How well do first-principles methods describe Ba3As14 (P21/c)?

Volume: calculated: r2SCAN 29 Å³/atom; SCAN 28.69 Å³/atom; r2SCAN+rVV10 27.84 Å³/atom | expt.: 27.58 Å³/atom (diffraction)